Task: estimate the PBE result for InP (indium monophosphide).
Answer: mean atomic volume 26.4 Å³ per atom
Measurements on it find a volume of 25.03 Å³/atom (diffraction).

Q: What does PBE give for AgSn$_2$Sb$_2$ (silver tin antimonide) (space group P-3m1) (at 2 GPa)?
A: The mean atomic volume is 24.7 Å³ per atom.

Task: estimate the LDA result for ScBN$_2$ (space group P-6m2) (remark: doubtful: it relaxed to a cell whose proportions differ from the given one's by over 8%).
Answer: mean atomic volume 12.5 Å³ per atom

Q: What does PBE give for Ni$_4$SiGe$_3$ (space group R3)?
A: The mean atomic volume is 12.8 Å³ per atom.

Q: What does Stillinger-Weber (force field) give for Zn$_7$SSe$_6$ (space group Imm2) (+1.2% uniaxial strain along [100])?
A: The mean atomic volume is 22.5 Å³ per atom.

Task: estimate the PBE result for TiTaSi$_2$ (titanium tantalum silicide) (space group Pmm2).
Answer: mean atomic volume 15.5 Å³ per atom

Task: estimate the PBEsol result for lisitsynite (KBSi$_2$O$_6$) (+3% uniaxial strain along [001]).
Answer: mean atomic volume 12.5 Å³ per atom
Experiment gives unstrained KBSi2O6 (P212121) a volume of 12.23 Å³/atom (diffraction).

Q: What does PBE give for Ti$_3$Fe$_3$B (titanium iron boride) (space group Fd-3m)?
A: The mean atomic volume is 13.0 Å³ per atom.

Q: What does PET-OMAD-S (machine-learned potential) give for Ru$_2$N (ruthenium nitride) (space group R-3m)?
A: The mean atomic volume is 10.8 Å³ per atom.

Q: What does MACE-MPA-0+D3(BJ) (machine-learned potential) give for Al$_4$Te$_2$SeS (space group P3m1) (at 4 GPa)?
A: The mean atomic volume is 23.9 Å³ per atom.

Q: What does MACE-MPA-0 (machine-learned potential) give for La$_3$YO$_6$ (lanthanum yttrium oxide) (space group R-3) (-3% biaxial strain in the (0001) plane)?
A: The mean atomic volume is 17.4 Å³ per atom.

Task: estimate the non-SCC DFTB (tight binding) result for alpha-cristobalite SiO2 (space group P41212) (+1% uniaxial strain along [001]).
Answer: mean atomic volume 13.7 Å³ per atom
Experimentally, unstrained SiO2 (P41212) has a volume of 14.36 Å³/atom (301 K, diffraction).

Q: What does AM05 give for InGaO$_3$ (indium gallium oxide) (space group R3c) (+3% biaxial strain in the (0001) plane)?
A: The mean atomic volume is 11.6 Å³ per atom.
When unstrained InGaO3 (P63/mmc) is measured, the volume is 11.42 Å³/atom (diffraction).

Q: What does PBE give for GeSi$_2$N$_4$ (space group Cc) (+1.6% uniaxial strain along [100])?
A: The mean atomic volume is 10.4 Å³ per atom.

Q: What does GFN1-xTB (tight binding) give for AlInPAs (space group P-4m2)?
A: The mean atomic volume is 23.9 Å³ per atom.

Task: estimate the Stillinger-Weber (force field) result for Hg$_3$ZnSe$_4$ (mercury zinc selenide) (space group P3m1).
Answer: mean atomic volume 26.6 Å³ per atom

Q: What does PBEsol give for Na$_2$SiO$_3$ (disodium metasilicate) (space group Cmc2$_1$) (-1% biaxial strain in the (010) plane)?
A: The mean atomic volume is 12.8 Å³ per atom.
Experiment gives unstrained Na2SiO3 (Cmc21) a volume of 12.58 Å³/atom (diffraction).

Q: What does PBE give for Ba2LaRuO6 (space group R-3) (at 5 GPa)?
A: The mean atomic volume is 15.4 Å³ per atom.
Measurements on Ba2LaRuO6 (P-1) at ambient pressure find a volume of 15.59 Å³/atom (diffraction).

Q: What does revPBE give for WC-type TaC (space group P-6m2)?
A: The mean atomic volume is 11.7 Å³ per atom.
When TaC (Fm-3m) is measured, the volume is 11.04 Å³/atom (diffraction).

Task: estimate the PBE result for LaYCo$_4$P$_4$ (lanthanum yttrium cobalt phosphide) (space group C2/m) (+2% biaxial strain in the (001) plane).
Answer: mean atomic volume 15.2 Å³ per atom

Task: estimate the r2SCAN+D3(BJ) result for HfWS$_2$Se$_2$ (space group Pm).
Answer: mean atomic volume 21.2 Å³ per atom

Q: What does PET-OMat-S (machine-learned potential) give for Hf$_2$WTiO$_8$ (hafnium tungsten titanium oxide) (space group Cmm2) (-3.6% uniaxial strain along [001])?
A: The mean atomic volume is 12.0 Å³ per atom.

Q: What does PBE give for the Li-Ca-Mg compound LiCa$_2$Mg (space group Fm-3m) (-0.5% biaxial strain in the (001) plane)?
A: The mean atomic volume is 31.3 Å³ per atom.

Task: estimate the PBE result for HfSiC$_2$ (space group P3m1) (-0.5% biaxial strain in the (11-20) plane).
Answer: mean atomic volume 13.2 Å³ per atom

Task: estimate the SevenNet-0 (machine-learned potential) result for CaCN2 (space group R-3m).
Answer: mean atomic volume 14.9 Å³ per atom
Experimentally, it has a volume of 14.54 Å³/atom (diffraction).

Task: estimate the PBE result for CdPb$_2$SeTe$_2$ (space group I4mm) (+1% biaxial strain in the (001) plane).
Answer: mean atomic volume 32.0 Å³ per atom

Q: What does PET-MAD-S 1.6 (machine-learned potential) give for Al4As3PO16 (space group I-4) (+1.5% uniaxial strain along [001])?
A: The mean atomic volume is 16.2 Å³ per atom.

Task: estimate the SevenNet-l3i5 (machine-learned potential) result for Hf$_2$ZrO$_6$ (hafnium zirconium oxide) (space group I4/mmm) (at 8 GPa).
Answer: mean atomic volume 10.7 Å³ per atom

Q: What does PET-MAD-S 1.6 (machine-learned potential) give for HfSn$_3$O$_8$ (hafnium tin oxide) (space group P2/m) (+2.4% biaxial strain in the (001) plane)?
A: The mean atomic volume is 12.4 Å³ per atom.

Q: What does PET-OMAD-S (machine-learned potential) give for InGaAlP3 (space group Imm2)?
A: The mean atomic volume is 21.9 Å³ per atom.

Task: estimate the PBEsol result for MgSnAs$_2$ (magnesium tin arsenide) (space group R3m).
Answer: mean atomic volume 27.5 Å³ per atom

Q: What does PBE give for MgZn2In2O6 (space group R3m)?
A: The mean atomic volume is 13.4 Å³ per atom.